Relaxed structures from a DFT study of Er on Sb's site in Sb2S3 (Pnma)

They can include metastable forms and reference structures, such as a clean host or a free molecule. Learned potentials proposed many of the starting structures, and made any amorphous part.

A periodic cell (ErS36Sb23, charge -2), relaxed in DD-RSH-CAM:
60
Lattice="0 0 -11.2231 0 -11.4668 0 -11.522 0 0" pbc="T T T"
Er -0.009 -10.627 -11.007
Sb -9.698 -6.991 -10.631
Sb -1.823 -6.989 -10.611
Sb -5.748 -6.863 -10.379
S -5.762 -1.223 -10.363
S -9.805 -1.185 -10.318
S -1.748 -1.192 -10.264
S -9.608 -9.194 -9.527
S -1.913 -9.196 -9.518
S -5.765 -9.135 -9.494
Sb -7.249 -2.725 -9.081
Sb -11.517 -2.417 -9.114
Sb -4.3 -2.712 -9.02
S -11.514 -6.297 -8.807
S -7.674 -6.238 -8.755
S -3.833 -6.266 -8.74
S -7.557 -0.718 -7.313
S -3.998 -0.717 -7.305
S -11.502 -0.563 -7.301
Sb -11.501 -8.231 -7.217
Sb -7.659 -8.204 -7.23
Sb -3.833 -8.235 -7.213
S -9.564 -3.548 -6.482
S -1.93 -3.54 -6.516
S -5.768 -3.551 -6.25
S -1.887 -7.156 -5.973
S -9.597 -7.143 -5.967
S -5.736 -7.167 -5.934
Sb -9.578 -1.252 -5.674
Sb -1.954 -1.274 -5.651
Sb -5.78 -1.19 -5.549
Sb -0.002 -4.552 -4.787
Sb -7.705 -4.602 -4.721
Sb -3.825 -4.6 -4.724
S -7.704 -9.961 -4.576
S -3.848 -9.973 -4.578
S -0.019 -10.021 -4.553
S -0.006 -2.29 -3.843
S -7.74 -2.381 -3.691
S -3.764 -2.359 -3.731
Sb -9.631 -8.962 -3.262
Sb -1.928 -8.969 -3.268
Sb -5.78 -8.91 -3.318
S -5.734 -5.253 -2.984
S -9.655 -5.198 -2.96
S -1.865 -5.2 -2.967
S -1.945 -10.953 -1.777
S -9.596 -10.948 -1.78
S -5.763 -10.901 -1.814
Sb -5.736 -3.165 -1.65
Sb -9.616 -3.139 -1.565
Sb -1.89 -3.16 -1.531
S -7.694 -8.027 -1.06
S 0 -8.069 -0.958
S -3.83 -8.027 -1.049
S -7.63 -4.195 -0.284
S -3.847 -4.214 -0.264
S -11.515 -4.239 -0.203
Sb -7.718 -10.27 -0.087
Sb -3.823 -10.274 -0.09
